Crystal; Space group; System; Functional; Volume [Å³ per atom]; experiment
Ca5GdF12; R32; -; DFT (r2SCAN); 13.4; -
Ta2O5; I-4; -; hybrid DFT (HSE06); 13.7; Ta2O5 (Pmmm): volume 12.73 Å³/atom (diffraction)
Sc5Ir3; P4/ncc; -; DFT (r2SCAN); 19.3; -
Ag3AuRu2(SO4)6; P-1; -; DFT (r2SCAN); 13.0; -
GeRuIrTe3; Pca2_1; -; DFT (r2SCAN); 21.5; -
TbNi3GaB; P6/mmm; -; DFT (r2SCAN); 12.9; -
Na2MnPt3; R-3m; -; DFT (r2SCAN); 17.7; -
Cu2NS4; P2/m; -; r2SCAN+rVV10; 17.6; -
Hf5Re3Hg3; I4mm; -; DFT (r2SCAN); 19.2; -
Mn2CoSi; P4/nmm; -; DFT (r2SCAN); 11.2; -
YPa3N6; Ia-3; -; DFT (r2SCAN); 15.9; -
Th5AgIn2; I4/mcm; -; DFT (r2SCAN); 29.6; -
LiMg5Nb5O17(SO4); P1; -; r2SCANh; 12.6; -
ZnSCl2; C2; -; DFT (r2SCAN); 30.6; -
LiY8Cu3P4O8; P6_3mc; -; DFT (r2SCAN); 15.3; -
KYGeS3; Pnma; -; r2SCAN+rVV10; 25.2; -
Li18CaMg2Hf6Zr6N24; C2/m; -; DFT (r2SCAN); 10.4; -
KW3Si6; P4/nmm; non-spin-polarized; r2SCAN+rVV10; 19.6; -
GaNbO4; C2/m; -; DFT (r2SCAN); 12.4; GaNbO4 (C2): volume 12.59 Å³/atom (diffraction)
Ba4Sr12LaAsS16; I4/mmm; non-spin-polarized; r2SCAN+rVV10; 28.8; -
RuTeSe; Pbca; -; DFT (r2SCAN); 20.3; -
MgNi4Th6N11; Immm; -; r2SCAN+rVV10; 13.3; -
ZnB2O4; I-42d; -; r2SCAN+rVV10; 9.1; -
CeIn5(BO3)6; P-3; -; DFT (r2SCAN); 11.0; -
InSnF5; P2/c; -; DFT (r2SCAN); 15.4; -
Rh2SbTe; P-6m2; -; r2SCAN+rVV10; 19.3; -
Na2Si4O9; Ccc2; -; r2SCAN+rVV10; 13.9; -
GdO2; C2/m; -; r2SCAN+rVV10; 13.3; -
Ca33Mn4GeO38; R3; -; r2SCAN+U; 13.5; -
VO2F·H2O; Pc; -; r2SCAN+D4; 9.6; -
La12UIr5O36; P-1; -; DFT (r2SCAN); 15.1; -
In27As26I; F-43m; -; DFT (PBEsol); 28.9; -